Q: What does PBEsol give for the europium zinc germanide EuZn₂Ge₂ (P4/nmm) (under biaxial strain of +4.5% in the (110) plane)?
A: The net magnetic moment is 1.38 μB per atom.
Experiment gives unstrained EuZn2Ge2 (I4/mmm) a saturation moment per atom of 1.32 μB (powder, in a saturating field, 2 K, magnetization at 5.5 T).

Q: What does HSE06@PBE give for ordered Ga₀.₈₇₅Al₀.₁₂₅As (Pm)?
A: The calculated smallest direct gap is 1.323 eV.

Task: estimate the PBE result for HgZn₂Sn intermetallic (F4̄3m).
Answer: volume 20.6 Å³ per atom

Task: estimate the PBEsol result for Pt2SbAs (P-6m2) (+2% biaxial strain in the (0001) plane).
Answer: strain normal to the (0001) plane -1.361 %

Q: What does vdW-DF2 give for chalcopyrite AgGaTe₂?
A: The volume is 35.6 Å³ per atom.
In the lab, it shows a volume of 29.51 Å³/atom (diffraction).

Q: What does PET-OMAD-S (machine-learned potential) give for In₆P₃As₂Sb (P4̄m2)?
A: The formation energy is -0.16 eV per atom.

Q: What does LDA give for the hafnium tantalum silicide HfTa₃Si₄ (Pmmm) (20 GPa)?
A: The calculated band gap is 0.00 eV.

Q: What does LDA give for CuCl2 (Pnnm) (-1% biaxial strain in the (010) plane)?
A: The net magnetic moment is 0.00 μB per atom.

Q: What does PBE give for rock-salt SrTe (Fm3̄m) (uniaxial strain ε = +1.2% along [001])?
A: The static dielectric constant is 12.1.

Task: estimate the PBE result for ordered Cd₀.₅Zn₀.₅S (R3m).
Answer: lattice constant a 4.010 Å, lattice constant c 19.86 Å, density 4.356 g/cm³, mean distance to the nearest neighbour 2.409 Å, shortest distance from Zn to its first shell of neighbours 2.346 Å and longest distance from Zn to its first shell of neighbours 2.423 Å

Task: estimate the LDA result for SiC (P6̄m2) (under biaxial strain of +2.4% in the (0001) plane).
Answer: energy relative to the unstrained cell 32.93 meV/atom and mean in-plane stress, positive in tension 15.68 GPa

Task: estimate the rev-vdW-DF2 result for the cadmium cobalt oxide CdCoO₂ (P4/mmm).
Answer: volume 11.4 Å³ per atom

Task: estimate the PBEsol result for the lanthanum gadolinium copper oxide LaGdCuO₄ (I4mm).
Answer: net magnetic moment 1.00 μB per atom

Q: What does r2SCAN give for AlB2-type TiB₂?
A: The density is 4.504 g/cm³, the mean distance to the nearest neighbour is 1.958 Å, the lattice constant a is 3.027 Å, the lattice constant c is 3.229 Å and the mean distance from the Ti site to its 12 nearest neighbours is 2.379 Å.
In the lab, it shows a density of 4.5 g/cm³ (hexagonal, hP3) and a = 3.028, c = 3.228 Å.

Q: What does PBE give for ilmenite-type MnGeO3 (R-3) (+2.4% biaxial strain in the (0001) plane)?
A: The net magnetic moment is 0.00 μB per atom.

Task: estimate the AM05 result for ZnGa₆SiN₈ (P4̄2m) (shear strain of +1.2% between the [110] and [001] directions).
Answer: calculated smallest direct gap 1.822 eV